Q: What does DFT-LDA give for PbHgO3 (R-3, no. 148) (remark: doubtful: it includes the strain energy of another functional's geometry)?
A: The E_f is -0.9 eV atom⁻¹.

Task: estimate the r²SCAN result for MgSc4Al5 (P4/mmm).
Answer: E_f -0.4 eV atom⁻¹

Q: What does r²SCAN give for KNaHg2Br6 (R-3)?
A: The E_f is -1.2 eV atom⁻¹.

Q: What does MS1 give for CuPt2 (Cmcm, no. 63) (remark: doubtful: it includes the strain energy of another functional's geometry)?
A: The E_f is -0.1 eV atom⁻¹.

Task: estimate the GGA-PBEsol result for ordered LaGa0.8Al0.2 (P4/mmm, no. 123).
Answer: E_f -0.5 eV atom⁻¹

Task: estimate the r2SCAN+D3(BJ)-ATM result for In2B2PAs3 (Cm, no. 8).
Answer: E_f 0.1 eV atom⁻¹

Task: estimate the GGA-PBEsol result for Tl3Au3Ba (Pmmn, no. 59).
Answer: E_f -0.3 eV atom⁻¹

Q: What does PET-OMAD-S (machine-learned potential) give for RhTaZr2 (P4/mmm, no. 123)?
A: The E_f is -0.4 eV atom⁻¹.

Q: What does N12 give for V3W6Cr2 (C2/m) (remark: doubtful: it includes the strain energy of another functional's geometry)?
A: The E_f is 0.0 eV atom⁻¹.

Q: What does r²SCAN give for Pb2Mg2TeSSe2 (P-1, no. 2)?
A: The E_f is -0.9 eV atom⁻¹.

Q: What does HSE give for chalcopyrite CuInS2 (I-42d)?
A: The E_f is -0.6 eV atom⁻¹.
In experiments on CuInS2 (I-42d), the formation enthalpy is -222 kJ/mol (give or take 0.034, from 902 to 1,110 K, by Knudsen-cell mass spectrometry).

Task: estimate the vdW-DF2 result for WS2O (P6/mmm, no. 191) (remark: doubtful: it includes the strain energy of another functional's geometry).
Answer: E_f -1.0 eV atom⁻¹

Q: What does rev-vdW-DF2 give for AuAgP2O4 (Pm, no. 6)?
A: The E_f is -1.2 eV atom⁻¹.

Task: estimate the r2SCAN+D3(BJ) result for a nanosheet of ScSbSe2Te (Cm, no. 8) (layer number N = 1).
Answer: E_f -1.0 eV atom⁻¹

Q: What does SevenNet-l3i5+D3(BJ) (machine-learned potential) give for CdZn5Te6 (Cm)?
A: The E_f is -0.4 eV atom⁻¹.

Q: What does DFT-LDA give for MoZr2Ge6 (C222, no. 21) (remark: doubtful: it includes the strain energy of another functional's geometry)?
A: The E_f is -0.5 eV atom⁻¹.

Task: estimate the PET-OMat-S (machine-learned potential) result for Al6FeGe2 (P-62m, no. 189).
Answer: E_f -0.1 eV atom⁻¹

Task: estimate the GGA-PBEsol result for antimony telluride (Sb2Te3) (Fdd2, no. 43).
Answer: E_f 0.0 eV atom⁻¹
Experiment gives Sb2Te3 (rhombohedral, R-3m) a formation enthalpy of -56.5 kJ/mol (298 K).

Task: estimate the vdW-DF-cx result for AgCl4 (C2/m) (remark: doubtful: it relaxed to a cell whose proportions differ from the given one's by over 8%).
Answer: E_f -0.5 eV atom⁻¹

Q: What does DFT-LDA give for ordered ZnS0.5Se0.5 (Pmn21, no. 31)?
A: The E_f is -0.8 eV atom⁻¹.

Q: What does HSE give for Nb3Ta5Sc (Imm2, no. 44)?
A: The E_f is 0.1 eV atom⁻¹.

Q: What does r²SCAN give for Ga3Mo3B (Imm2, no. 44)?
A: The E_f is 0.2 eV atom⁻¹.

Task: estimate the rev-vdW-DF2 result for a sheet of TaPtSe2Te2 (Pm) (1 layer).
Answer: E_f -0.3 eV atom⁻¹

Task: estimate the rev-vdW-DF2 result for tritin tetroxide (Sn3O4) (P21/c, no. 14).
Answer: E_f -1.6 eV atom⁻¹